First-principles data

[r²SCAN+SOC] TaO2 (I41/a), +1.5% shear strain between [110] and [001]: theoretical smallest direct gap = 0.836 eV; vs experiment: TaO2 (P42/mnm): band gap 0.3 eV (film, spectroscopic ellipsometry)
[PBEsol] HMnOI (Pmc21), -2% biaxial strain in the (010) plane: orientationally averaged effective hole mass (harmonic average) = 0.505 m_e, largest on-site spin moment = 4.356 μ_B, E_strained − E_unstrained = 3.494 meV atom⁻¹, half-trace of the in-plane stress tensor (compression negative) = -1.680 GPa
[r²SCAN] Ge2 Hf1 Ru2 (#139): mass per unit volume = 10.64 g/cm3, mean distance to the closest neighbouring atom = 2.539 Å, unit-cell edge length a = 4.159 Å, c-axis lattice parameter = 9.492 Å, ⟨dNN⟩ (Ru site, 4-fold coordination) = 2.393 Å
[LDA (VWN)] Br2 Ge1 I2 Rb2 (#139): theoretical band-gap energy = 1.18 eV
[HSE06] Ba4AgAu2Bi (R-3m): density of states N(E) averaged over approximately EF ± 0.2 eV = 0.460 states/eV per atom
[PET-OMAD-S+D3(BJ) (machine-learned potential)] ordered RhAl0.625Ga0.375 (#146): ΔHf = -0.82 eV per atom
[SevenNet-0+D3(BJ) (machine-learned potential)] C4 F6 I2 Te1 (#15): lowest zone-centre optic mode frequency (negative when imaginary) = 15.92 cm-1
[PET-MAD-S 1.6 (machine-learned potential)] Hg4 Mg1 S8 Zn3 (#156): elastic constant C44 = 16.30 GPa, Poisson's ratio νH in the Hill approximation = 0.360, polycrystalline longitudinal elastic wave velocity vl = 3.870 km s⁻¹, transverse sound velocity vt of the polycrystalline aggregate = 1.808 km s⁻¹, θD^el = 212.9 K
[PBEsol] Fe2 O4 Zn1 (#74): polycrystalline longitudinal elastic wave velocity vl = 6.777 km s⁻¹, transverse sound velocity vt of the polycrystalline aggregate = 3.270 km s⁻¹, θD^el = 503.6 K; vs experiment: Fe2 O4 Zn1 (Fd-3m): longitudinal speed of sound 6.918 km/s (single crystal, Hill average of ultrasonic elastic constants of Watanabe et al.), transverse speed of sound 3.425 km/s (single crystal, Hill average of ultrasonic elastic constants of Watanabe et al.), Debye temperature 565.6 K (from elastic constants, from ultrasonic elastic constants of Li et al.)
[HSE06] Ir2 Ni1 Se4 (#12), -0.8% uniaxial strain along [001]: density of states N(E) averaged over approximately EF ± 0.2 eV = 0.460 states/eV per atom
[r²SCAN] La1 Pd1 Si2 (#63), +2.25% biaxial strain in the (001) plane, other dimensions held: theoretical band-gap energy = 0.00 eV
[r²SCAN] Na1 Sc1 Se2 (#156): orientationally averaged effective hole mass (harmonic average) = 0.448 m_e
[r²SCAN] ordered Mg0.75Cd0.25O (#166): theoretical band-gap energy = 2.87 eV
[WC] HgFe (P4/mmm), on the lattice of PtFe: magnetic moment per atom = 0.00 μB/atom
[MACE-MPA-0+D3(BJ) (machine-learned potential)] Bi2 S4 Sr1 (#63): K0 = 61 GPa
[PBEsol] TaNb3Co2Si4 (C2): volume per atom = 13.8 Å³/atom